DFT results

At the DFT-LDA level, triclinic C7H6IN3O4S2 [P1, triclinic] (remark: doubtful) shows an electron effective mass of 4.58 m_e. According to r²SCAN, hexagonal Hg2NBr has an electron effective mass of 0.28 m_e. According to LC-ωPBE, monoclinic SiSSe [P21/c, monoclinic] (-1% uniaxial deformation along [001]) has a theoretical band gap of 8.83 eV. At the GGA-PBEsol level, rhombohedral BaTiO3 [R3m, rhombohedral] shows a volume of 12.8 Å³/atom. When it is measured, the volume is 12.84 Å³/atom (diffraction).